First-principles data

When trigonal lead germanate (Pb5Ge3O11) in P3, no. 143 is calculated with revPBE+D3 (remark: D3 may have made this false), the formation energy from the elements is -1.39 eV atom⁻¹. We ran RPBE on cubic indium oxide and found that its isotropic shear modulus is 54.4 GPa, its polycrystalline Young's modulus E is 143 GPa, its isotropic Poisson's ratio is 0.317, its single-crystal elastic constant C11 is 208 GPa, its single-crystal elastic constant C12 is 92.2 GPa and its single-crystal elastic constant C13 is 92.2 GPa. As measured, In2O3 (phase not stated) has a Young's modulus of 160.03 GPa (film, 298 K, crystallised by plasma bombardment at -800 V bias, on glass, 30 nm indentation depth, nanoindentation). We ran DFT-HSE06 on Tl2Te3 in Cc (on the r2SCAN+rVV10 structure) and found that its calculated direct band gap is 1.17 eV. In experiments on Tl2Te3 (C2/c), the band gap is 0.68 eV. When tetragonal Mo5Si3 in I4/mcm is calculated with PBE+D3, the a-axis length is 9.590 Å and the c lattice constant is 4.863 Å. Measurements on it find a = 9.648, c = 4.908 Å (powder XRD). We ran LC-ωPBE on rock-salt barium sulfide in Fm-3m, no. 225 (geometry optimized at the r²SCAN+rVV10 level) and found that its calculated direct band gap is 8.14 eV. Experiment gives it a smallest direct gap of 3.94 eV (NaCl type, single crystal, 2 K, direct gap at X point). We ran rVV10 on chalcopyrite AgAlS2 in I-42d and found that its volume per atom is 21.8 A^3/atom. Experiment gives it a volume of 20.80 Å³/atom (diffraction). When monoclinic cesium carbonate (Cs2CO3) in P21/c, no. 14 is calculated with PET-MAD (a learned potential that was trained on r2SCAN), at its own relaxed structure and not DFT's, the volume per atom is 21.7 A^3/atom. In experiments on it, the volume is 21.21 Å³/atom (diffraction). We ran PBE+D3 on orthorhombic K1 O10 V4 in Cmcm, no. 63 (remark: the same as without the splitting, since it is a metal in PBE+D3) and found that its ω_max(Γ) with LO-TO splitting is 1047 cm^-1. When monoclinic Cs1 In1 Te2 in C2/c, no. 15 is calculated with B3LYP, the volume per atom is 47.7 A^3/atom. Measurements on it find a volume of 42.56 Å³/atom (293 K, diffraction). When Nb3Au in Pm-3n is calculated with DFT (LDA), the formation energy from the elements is -0.14 eV atom⁻¹. When monoclinic copper germanium sulfide in Cc, no. 9 is calculated with HSEsol, the single-crystal elastic constant C33 is 151 GPa, the single-crystal elastic constant C44 is 32.5 GPa and the single-crystal elastic constant C66 is 42.1 GPa. We ran revPBE+D3 on cubic rubidium hexabromostannate and found that its a-axis length is 10.747 Å. Experiment gives it a = 10.577 Å (single crystal, 101 K, single-crystal X-ray diffraction). When zinc-blende indium antimonide in F-43m, no. 216 is calculated with HSEsol, the electronic contribution to the dielectric constant is 14.0. Measurements on it find an electronic permittivity of 15.68 (n-type). We ran revPBE on fluorite-type AuGa2 and found that its a-axis length is 6.260 Å. As measured, it has a = 6.07 Å (fluorite type (C1)). We ran DFT-PBE on orthorhombic osmium diboride and found that its bulk modulus B_0 is 312 GPa. When it is measured, the bulk modulus is 365 GPa (X-ray diffraction under pressure). We ran BEEF-vdW on CaZn2N2 in P-3m1 and found that its calculated direct band gap is 0.69 eV. Experimentally, CaZn2N2 (P-3m1) has a band gap of 1.9 eV (crystalline CaZn2N2, powder, 300 K, optical absorption). When lacunar spinel AlV4S8 in F-43m, no. 216 is calculated with MS2, the magnetization M is 0.54 μB per atom. When CaZn2P2 in P-3m1 is calculated with r2SCANh, the formation energy from the elements is -0.87 eV atom⁻¹. When hexagonal Al1 Sc2 in P63/mmc, no. 194 is calculated with DFT-r2SCAN, the a-axis length is 4.889 Å and the c lattice constant is 6.165 Å. Experimentally, it has a = 4.888, c = 6.166 Å (Ni2In type, powder, X-ray diffraction). When AuCu3-type uranium trialuminide is calculated with PBE0 (remark: in its own antiferromagnetic order), the magnetization M is 0.00 μB per atom. When monoclinic manganese phosphorus trisulfide (MnPS3) in C2/m, no. 12 is calculated with BEEF-vdW, the volume per atom is 22.3 A^3/atom. We ran HISS on Ag2MoI4O14 in C2/c (on the r2SCAN structure) and found that its calculated electronic band gap is 3.76 eV. When alpha-quartz germanium dioxide is calculated with DFT-PBEsol, the a-axis length is 4.987 Å and the c lattice constant is 5.688 Å. In the lab, it shows a = 4.987, c = 5.652 Å (alpha-quartz type, 300 K, diffraction). When rock-salt europium monoxide is calculated with DFT-r2SCAN, the a-axis length is 5.047 Å. In experiments on it, a = 5.14 Å (fcc). When monoclinic osmium digermanide (OsGe2) in C2/m, no. 12 is calculated with DFT-HSE06, the a-axis length is 8.998 Å, the unit-cell parameter b is 3.073 Å, the c lattice constant is 7.694 Å and the β is 119.13 deg. When Li2TiGeO5 in P4/nmm is calculated with revPBE, the electronic contribution to the dielectric constant is 3.61. When alpha-iron orthosilicate is calculated with PBE0, the spin contribution to the Fe magnetic moment is 3.49 μB. Experimentally, it has an ordered moment of 4 μB (for Fe, 4.2 K, Fe II site). We ran HSEsol on rhombohedral samarium (remark: in its own antiferromagnetic order; 4f moments left out) and found that its magnetization M is 0.00 μB per atom. We ran revPBE+D3 on orthorhombic Cu2 Rb1 S4 V1 in Ama2, no. 40 and found that its formation energy from the elements is -0.75 eV atom⁻¹. We ran r2SCANh on α-vanadium pentoxide and found that its volume per atom is 12.7 A^3/atom. Experiment gives V2O5 (Pmmn) a volume of 12.80 Å³/atom (292 K, diffraction). When KEuPSe4 in P21/m is calculated with DFT-HSE06, the spin contribution to the Eu magnetic moment is 6.93 μB. When β-Ti3Au in Pm-3n is calculated with OFR2, the a-axis length is 5.056 Å. In experiments on it, a = 5.096 Å (A15, X-ray diffraction).